Calculated properties

Task: estimate the PBEsol+D3 result for MgBi2O6 (space group #162).
Answer: elastic constant C44 51.32 GPa, Poisson's ratio (Hill average) 0.312, longitudinal speed of sound in a polycrystal 4.708 km/s, transverse speed of sound in a polycrystal 2.459 km/s and elastic Debye temperature 349.0 K

Task: estimate the HSE06 result for Sr2Ir2Al7Cd (space group P2/m).
Answer: volume 20.5 Å³ per atom

Task: estimate the PBEsol+SOC result for Zr2N (space group I41/amd).
Answer: volume 16.0 Å³ per atom

Task: estimate the PET-OMat-S (machine-learned potential) result for Ti2Co (space group #139) (+1.2% [110] uniaxial strain).
Answer: volume 14.3 Å³ per atom
In the lab, unstrained Ti2Co (Fd-3m) shows a volume of 12.70 Å³/atom (diffraction).

Task: estimate the mBEEF result for HfAl3C3Si (space group #160) (remark: doubtful: it includes the strain energy of another functional's geometry).
Answer: energy of formation -0.10 eV per atom

Q: What does PBEsol give for MnIrZn4 (space group C2/m)?
A: The transverse speed of sound in a polycrystal is 2.717 km/s and the elastic Debye temperature is 380.0 K.

Q: What does HSE06 give for SrAu2SiS4 (space group #23)?
A: The theoretical smallest direct gap is 2.786 eV.

Q: What does r2SCAN give for Zn2MoO5 (space group #5)?
A: The hole mass (harmonic mean over directions) is 1.661 m_e.

Task: estimate the PBEsol result for FrMnSb (space group P4/nmm).
Answer: lattice constant a 4.578 Å, lattice constant c 9.459 Å, density 6.698 g/cm³ and mean distance to the nearest neighbour 3.049 Å

Q: What does r2SCAN give for Al2SSeTe (space group #1)?
A: The theoretical band gap is 1.70 eV.

Task: estimate the HISS result for Ta4IrZn3 (space group #47).
Answer: bulk modulus 200 GPa

Q: What does PBEsol give for HoAl2 (space group #227) (remark: not the ground state)?
A: The volume is 19.5 Å³ per atom.

Q: What does mBEEF give for Ge2PbSe2Te2 (space group C2/m) (remark: doubtful: it includes the strain energy of another functional's geometry)?
A: The energy of formation is 0.01 eV per atom.

Q: What does revTPSS give for wolframite InNbO4 (remark: doubtful)?
A: The hole mass (harmonic mean over directions) is 1.933 m_e.

Task: estimate the GW (G0W0 from HSE06) result for ilmenite LiNbO3 (ε = +2.25% along [1-100], all other strain components zero).
Answer: theoretical band gap 6.31 eV
In the lab, unstrained LiNbO3 (R3c) shows a band gap of 4.0 eV (approximate value).

Task: estimate the MACE-MPA-0 (machine-learned potential) result for Mg2Nb3O8 (space group C2/m).
Answer: volume 12.0 Å³ per atom